Calculations on orthorhombic MoFe₂B₄ (space group Immm) (+1.5% uniaxial strain along [001]) with LDA (VWN) yield a magnetic moment of 0.19 μB/atom.

With MEAM (force field), we obtain for tetragonal MnFe₅Ni₆ (space group P4/mmm) (-2% biaxial strain in the (001) plane) a volume of 11.2 Å³/atom.

With r²SCAN+rVV10, we obtain for Ba2SrCaTi4O12 (space group I4/mmm) (+1% biaxial strain in the (110) plane) an energy relative to the unstrained cell of 2.671 meV/atom and a mean in-plane stress, positive in tension of 3.465 GPa.

Calculations on monoclinic BaPbN₂C₂S₂Cl₂ (space group Pm) with DFT-PBEsol yield a calculated smallest direct gap of 2.926 eV.

With DFT-PBEsol, we obtain for Sc2ZnSnO6 (space group P-6m2) a volume of 12.0 Å³/atom.

With PBE+D3(BJ), we obtain for monoclinic W₄SeTe₇ (space group Pm) (-3% biaxial strain in the (001) plane) a longest distance from Se to its first shell of neighbours of 2.644 Å and a strain normal to the (001) plane of 3.601 %.

Calculations on trigonal Hf₅NbCN₅ (space group P3m1) with DFT (LDA) (remark: doubtful: it includes the strain energy of another functional's geometry) yield a formation energy of -2.05 eV/atom.

Calculations on cubic CaFeO₃ with MS2 (remark: doubtful: it includes the strain energy of another functional's geometry) yield a formation energy of -2.14 eV/atom.

With SevenNet-0 (machine-learned potential), we obtain for tetragonal HfGeO₄ (space group P4̄2₁m) a bulk modulus of 198 GPa. In experiments on HfGeO4 (I41/a), the bulk modulus is 242 GPa (high-pressure angle-dispersive powder X-ray diffraction).

With PET-OMat-S (machine-learned potential), we obtain for trigonal TaSiC₂ (space group P3m1) (+1% biaxial strain in the (0001) plane) a volume of 12.6 Å³/atom.

With PBE+D3(BJ), we obtain for CdCl2 (space group P-4m2) an energy relative to the R-3m structure of 82.69 meV/atom.

Calculations on TiAl3-type TaGa₃ with DFT-PBE yield a volume of 16.1 Å³/atom. Experiment gives it a volume of 16.05 Å³/atom (diffraction).

With DFT-PBEsol, we obtain for Ti2Ni (space group Fd-3m) (+1.2% uniaxial strain along [001]) a density of states within about 0.4 eV of the Fermi level of 1.467 states/eV per atom, an energy relative to the unstrained cell of 0.759 meV/atom and a uniaxial stress, positive in tension of 1.329 GPa.

With DFT-PBE, we obtain for tetragonal IrRuCo₂ (space group P4/mmm) a density of states within about 0.2 eV of the Fermi level of 1.275 states/eV per atom, a mean Fermi velocity of 3.938 10⁵ m/s, a spin polarisation near the Fermi level of -6.89 %, a largest spin moment on one atom of 0.869 μB, a Drude plasma energy (mean over directions) of 7.331 eV and a Drude plasma energy (in the basal plane) of 7.400 eV.

With SCAN, we obtain for orthorhombic Ge₃N₂O₃ (space group Cmc2₁) (remark: doubtful: it includes the strain energy of another functional's geometry) a formation energy of -0.91 eV/atom.

Calculations on cubic BaSnO3 (space group Pm-3m) (-1.2% biaxial strain in the (110) plane) with PET-OMAD-S (machine-learned potential) yield a lowest optical phonon at the zone centre (negative if imaginary) of 116.7 cm⁻¹.

Calculations on TiSnNbS6 (space group P3m1) (-2% uniaxial strain along [11-20]) with PBE+D3(BJ) yield a density of states within about 0.2 eV of the Fermi level of 0.286 states/eV per atom, an energy relative to the unstrained cell of 3.716 meV/atom and a uniaxial stress, positive in tension of -2.928 GPa.

With MACE-MPA-0 (machine-learned potential), we obtain for monoclinic AuAgSb₃ (space group C2) a formation energy of 0.05 eV/atom.

With SevenNet-l3i5 (machine-learned potential), we obtain for hexagonal Cu₅Sn₃ (space group P6̄m2) a formation energy of 0.11 eV/atom.

With SevenNet-l3i5+D3(BJ) (machine-learned potential), we obtain for monoclinic MgCdZn₄O₆ (space group Cm) (-1.6% uniaxial strain along [010]) an energy relative to the unstrained cell of 1.011 meV/atom and a uniaxial stress, positive in tension of -1.589 GPa.

Calculations on rhombohedral AlBN₂ (space group R3m) (+2% biaxial strain in the (0001) plane, other dimensions held) with DFT-PBEsol yield an energy relative to the unstrained cell of 11.62 meV/atom and a mean in-plane stress, positive in tension of 11.12 GPa.

With optB88-vdW, we obtain for tetragonal PbSnSTe (space group P4/mmm) a bulk modulus of 43 GPa.

With DFT-PBEsol, we obtain for rhombohedral HfZr₂TiS₈ (space group R3m) a density of 5.175 g/cm³, a mean distance to the nearest neighbour of 2.504 Å, a lattice constant a of 4.642 Å, a lattice constant c of 34.32 Å and a mean distance from the S site to its first shell of neighbours of 2.839 Å.

With DFT-PBE, we obtain for PbSrZr2O6 (space group Pmm2) an elastic Debye temperature of 384.3 K.